Q: What does DFT-r2SCAN give for ScAsS2 [C2/c, no. 15]?
A: The average As-site bond length (2 nearest neighbors) is 2.503 Å.

Task: estimate the DFT-PBEsol result for Hg3S2Se [P-4m2, no. 115].
Answer: Voigt–Reuss–Hill shear modulus 15.15 GPa, isotropic Young's modulus in the Voigt–Reuss–Hill (VRH) scheme 41.76 GPa, elastic stiffness constant C11 83.87 GPa, elastic stiffness constant C12 36.41 GPa, elastic stiffness constant C13 51.72 GPa and elastic stiffness constant C33 67.27 GPa

Q: What does DFT-PBEsol give for LuInO2F2 [Pc, no. 7]?
A: The electron effective mass is 0.35 m0.

Q: What does PET-OMat-S (machine-learned potential) give for ScZr3 [P-6m2, no. 187]?
A: The Voigt–Reuss–Hill shear modulus is 40.22 GPa, the isotropic Young's modulus in the Voigt–Reuss–Hill (VRH) scheme is 103.1 GPa, the elastic stiffness constant C11 is 134.3 GPa, the elastic stiffness constant C12 is 48.64 GPa, the elastic stiffness constant C13 is 48.66 GPa and the elastic stiffness constant C33 is 150.9 GPa.

Task: estimate the DFT-r2SCAN result for TiPtHg [P4/nmm, no. 129] (+3.6% shear, axes [100] and [001]).
Answer: average distance from each atom to its closest neighbor 2.730 Å, shortest Pt–X distance (X in the first shell) 2.615 Å and longest Pt–X distance (X = first-shell neighbor) 2.970 Å

Q: What does DFT-HSE06 give for Mn2Pb3Se2Te3 [R3m, no. 160] (remark: not the ground state)?
A: The calculated band gap Eg is 0.77 eV.

Q: What does mTASK give for PtPdSe4 [C2/m, no. 12] (biaxially strained by +1.5% in the (100) plane)?
A: The D(E) averaged from about 0.2 eV below to about 0.2 eV above EF is 0.272 states/eV per atom.

Experiment gives unstrained Cu2ZnSiS4 (orthorhombic, wurtzite-derived, Pmn21) a band gap of 3.25 eV.
Q: What does DFT-HSE06 give for Cu2ZnSiS4 [Pc] (-1.2% biaxial strain in the (100) plane)?
A: The calculated band gap Eg is 3.09 eV.

As measured, BAs (F-43m) has a volume of 13.63 Å³/atom (diffraction).
Q: What does PET-OMAD-S (machine-learned potential) give for cubic BAs [F-43m]?
A: The atomic volume is 13.6 Å³/atom.

Q: What does DFT-PBEsol give for Ta2NbCN2 [Ama2] (on the lattice of Ta2VCN2)?
A: The D(E) averaged from about 0.4 eV below to about 0.4 eV above EF is 0.246 states/eV per atom.

Q: What does DFT-r2SCAN give for HfAg [P2_1/m, no. 11] (using the HfPd cell parameters)?
A: The D(E) averaged from about 0.2 eV below to about 0.2 eV above EF is 0.884 states/eV per atom, the avg. Fermi velocity vF is 2.953 10⁵ m/s, the direction-averaged ωp is 3.847 eV and the bulk resistivity × MFP, directional mean is 13.07 10⁻¹⁶ Ω m².

Experimentally, unstrained BaMoO4 (scheelite, I41/a) has an optical gap of 4.3 eV (powder, solid-state synthesis at 900 C, crystallite size 154 nm, UV-Vis absorption).
Task: estimate the revTPSS result for scheelite-type BaMoO4 [I41/a] (+1.5% biaxial strain in the (001) plane).
Answer: calculated band gap Eg 4.20 eV

Q: What does DFT-PBEsol give for Rb2InSbTe4 [P2/m, no. 10]?
A: The bulk modulus B is 29 GPa.

Task: estimate the HSE03 result for B2 CoAl [Pm-3m].
Answer: atomic volume 11.1 Å³/atom

Q: What does RS-DDH give for ordered AlP0.8As0.2 [I-4, no. 82] (pressure: 0.5 GPa)?
A: The calculated minimum direct band gap is 2.624 eV.

Experiment gives unstrained WO3 (P21/c) a volume of 13.24 Å³/atom (diffraction).
Task: estimate the DFT-PBEsol result for WO3 [P-42_1m, no. 113] (biaxially strained by -2.25% in the (100) plane).
Answer: atomic volume 13.5 Å³/atom

In experiments on TiN (Fm-3m), the volume is 9.51 Å³/atom (diffraction).
Q: What does SCAN give for TiN [P6_3/mmc, no. 194] (relaxed from P63/mmc)?
A: The atomic volume is 11.2 Å³/atom.

Task: estimate the DFT-r2SCAN result for ZrN [P-62m, no. 189] (biaxially strained by -1.2% in the (0001) plane).
Answer: lowest zone-center optical phonon frequency (negative if imaginary) 139.1 cm-1

Q: What does rev-vdW-DF2 give for Rh2InSn3 [Fmm2, no. 42] (remark: doubtful: it includes the strain energy of another functional's geometry)?
A: The formation energy from the elements is -0.25 eV atom⁻¹.

Q: What does DFT (LDA) give for Ba2SrO3 [Immm, no. 71] (remark: doubtful)?
A: The hole eff. mass (directional harmonic avg.) is 0.886 m0.

Q: What does DFT-r2SCAN give for CsBr2 [C2/m, no. 12] (using the FrBr2 cell parameters)?
A: The lowest zone-center optical phonon frequency (negative if imaginary) is 15.35 cm-1.

Q: What does PET-OMAD-S (machine-learned potential) give for BaCaLa2Au [P4/mmm, no. 123]?
A: The formation energy from the elements is -0.12 eV atom⁻¹.

Task: estimate the r2SCAN+rVV10 result for Cd3AlB8 [P6/mmm, no. 191].
Answer: D(E) averaged from about 0.4 eV below to about 0.4 eV above EF 0.192 states/eV per atom

Task: estimate the PET-OMat-S (machine-learned potential) result for Au2AgIn [I4/mmm].
Answer: formation energy from the elements -0.14 eV atom⁻¹

Task: estimate the DFT (LDA) result for Pd2In3 [P-3m1, no. 164].
Answer: atomic volume 19.1 Å³/atom

As measured, unstrained MnTe (NiAs type, P63/mmc) has an ordered moment of 5 μB (for Mn).
Task: estimate the DFT (LDA) result for MnTe [Cmc2_1, no. 36] (+2.4% biaxial strain parallel to (100), zero out-of-plane strain).
Answer: maximum site-projected spin moment 4.542 Bohr magnetons

Q: What does DFT-PBEsol give for MgLiCuSnS4 [I-4, no. 82]?
A: The electron effective mass is 0.23 m0.

Task: estimate the DFT (LDA) result for Mg2LiNi [P4/mmm, no. 123].
Answer: formation energy from the elements -0.06 eV atom⁻¹

Q: What does DFT-HSE06 give for Nb2FePtSn2 [I-42d, no. 122] (biaxially strained by +3% in the (100) plane)?
A: The atomic volume is 19.3 Å³/atom.

Task: estimate the DFT-r2SCAN result for ZrZn2Ga [I4/mmm, no. 139] (using the ZrAu2Ga cell parameters).
Answer: average distance from each atom to its closest neighbor 2.915 Å and average Zn-site bond length (12 nearest neighbors) 2.955 Å

Task: estimate the PET-MAD-S 1.6 (machine-learned potential) result for Lu2TeS [R3m] (remark: without LO-TO splitting).
Answer: highest-frequency Γ mode without LO–TO splitting 293 cm-1

Task: estimate the DFT (LDA) result for corundum V2O3 [R-3c, no. 167] (biaxially strained by -3% in the (10-10) plane).
Answer: magnetic moment per atom 0.25 μ_B/atom